DFT results

crystal	symmetry	case	experiment	theory	result
molybdenum	-	-	volume 15.59 Å³/atom (diffraction)	DFT-r2SCAN	volume 15.7 Å³ per atom
monoclinic BrPdS	C2/m, monoclinic	-1.5% biaxial strain in the (001) plane	-	GW (G₀W₀@PBE)	theoretical band gap 1.41 eV